Calculated properties

CrMoC2 in P4/mmm; DFT-PBEsol; lowest optical phonon at the zone centre (negative if imaginary): 170.1 cm⁻¹
orthorhombic GeO$_8$SiSn$_2$ in Imm2, No. 44, -3.6% biaxial strain in the (001) plane; DFT-PBE; mean electron effective mass: 0.23 electron masses
tetragonal Al$_8$Fe$_4$La in I4/mmm, No. 139; DFT-PBE; volume: 15.2 Å³ per atom
hexagonal Hf$_5$N$_6$Zr in P$\bar{6}$m2, No. 187, -2% biaxial strain in the (0001) plane; DFT (r2SCAN); density of states within about 0.4 eV of the Fermi level: 0.253 states/eV per atom; mean in-plane stress, positive in tension: -14.09 GPa
cubic Al$_4$Co$_3$Rh in Im$\bar{3}$m, No. 229; PET-OMat-S (machine-learned potential); bulk modulus: 176 GPa
monoclinic F$_8$KMg$_2$Sc in Cm, No. 8; DFT-PBE; volume: 13.6 Å³ per atom
hexagonal Ge$_3$N$_8$Sn$_3$ in P$\bar{6}$, No. 174; SevenNet-l3i5 (machine-learned potential); formation energy: 0.12 eV per atom
tetragonal Ba$_2$O$_6$SnZr in P4/mmm, No. 123; SevenNet-l3i5 (machine-learned potential); bulk modulus: 147 GPa
trigonal Cd$_2$SSe in P3m1, No. 156; mBJ; calculated band gap: 2.02 eV
rhombohedral GeNi$_4$Si$_3$ in R3, No. 146, -1% biaxial strain in the (0001) plane; DFT (LDA); volume: 11.1 Å³ per atom
W2Mo2S3Te5 in Pm; DFT (r2SCAN); calculated band gap: 0.75 eV
ZrTi2N3 in P-3m1, P-3m1 order with 33% unlike pairs; vdW-DF-cx; volume: 10.3 Å³ per atom
trigonal Ni$_3$PdSi$_2$ in P$\bar{3}$m1, No. 164, at 1.5 GPa; DFT-PBE; density of states within about 0.2 eV of the Fermi level: 0.551 states/eV per atom
Ru3Co5 in Pmm2; DFT-PBEsol; net magnetic moment: 0.82 μB per atom
tetragonal O$_5$SnW in I4mm, No. 107; DFT-PBE (remark: doubtful); hole mass (harmonic mean over directions): 1.574 m_e
tetragonal HfO$_8$Ti$_2$Zr in I$\bar{4}$, No. 82, +2.4% biaxial strain in the (001) plane; DFT-PBE; mean in-plane stress, positive in tension: 9.695 GPa
trigonal Ga$_4$SSe$_3$ in P3m1, No. 156; GW (G0W0 from PBEsol); calculated smallest direct gap: 1.677 eV
rhombohedral Si$_3$Sn in R3m, No. 160, -1.5% uniaxial strain along [0001]; CHGNet 0.3.0 (machine-learned potential); lowest optical phonon at the zone centre (negative if imaginary): 70.98 cm⁻¹
monoclinic Ge$_2$MgO$_4$Zn in Pm, No. 6, Pm order with 50% unlike pairs; HSE06@PBE; calculated band gap: 3.09 eV
rhombohedral GaLiSTe in R3m, No. 160; PET-MAD-S 1.6+D3(BJ) (machine-learned potential); lowest optical phonon at the zone centre (negative if imaginary): 83.24 cm⁻¹
S$_6$TiWZr, two-dimensional crystal; DFT (r2SCAN); work function: 5.62 eV
rhombohedral GaIn$_6$Sb$_7$ in R3m, No. 160, -0.8% biaxial strain in the (0001) plane; DFT-PBE; lattice constant a: 4.615 Å; lattice constant c: 80.12 Å; density: 5.431 g/cm³; mean distance to the nearest neighbour: 2.821 Å; shortest distance from Ga to its first shell of neighbours: 2.700 Å; longest distance from Ga to its first shell of neighbours: 2.782 Å
orthorhombic AlIn$_3$Sb$_4$ in Amm2, No. 38; PET-MAD-S 1.6 (machine-learned potential); volume: 33.5 Å³ per atom
orthorhombic GeMoSi$_3$V in Amm2, No. 38; DFT-PBEsol; volume: 13.3 Å³ per atom
trigonal CdSeTeZn in P3m1, No. 156, +3% biaxial strain in the (10-10) plane, other dimensions held; DFT-PBE; mean distance to the nearest neighbour: 2.627 Å; shortest distance from Te to its first shell of neighbours: 2.708 Å; longest distance from Te to its first shell of neighbours: 2.928 Å
orthorhombic Si$_4$TaTi in F222, No. 22, +4.5% uniaxial strain along [100], other dimensions held; LAK; calculated band gap: 0.00 eV
monoclinic HfO$_4$Zr in Pc, No. 7, +1.6% uniaxial strain along [010]; DFT-PBE; hole mass (harmonic mean over directions): 2.056 m_e; energy relative to the unstrained cell: 2.127 meV/atom; uniaxial stress, positive in tension: 3.978 GPa
monoclinic S$_2$Se in C2, No. 5, -2% biaxial strain in the (010) plane; DFT (LDA); calculated band gap: 0.88 eV
tetragonal Mg$_3$O$_4$Zn in P4/mmm, No. 123; DFT (r2SCAN); energy relative to the Pm-3m structure: 1.65 meV/atom
orthorhombic BaI$_2$, +1.5% biaxial strain in the (001) plane; DFT-PBE; lattice constant a: 9.125 Å; lattice constant b: 5.525 Å; lattice constant c: 10.74 Å; density: 4.797 g/cm³; mean distance to the nearest neighbour: 3.539 Å; shortest distance from I to its first shell of neighbours: 3.531 Å [experiment: BaI2 (Pnma): a = 8.922, b = 5.304, c = 10.695 Å (diffraction, on the paper's own axes); unstrained BaI2 (C23, Pnma): density 5.15 g/cm³]
monoclinic IrNi$_3$Si$_4$ in Pm, No. 6, +0.75% biaxial strain in the (010) plane; DFT (r2SCAN); lattice constant a: 5.233 Å; lattice constant b: 3.318 Å; lattice constant c: 5.827 Å; density: 7.889 g/cm³; mean distance to the nearest neighbour: 2.307 Å; shortest distance from Si to its first shell of neighbours: 2.269 Å
trigonal AlCu$_2$GaO$_4$ in P$\bar{3}$m1, No. 164; DFT (r2SCAN); formation energy: -1.89 eV per atom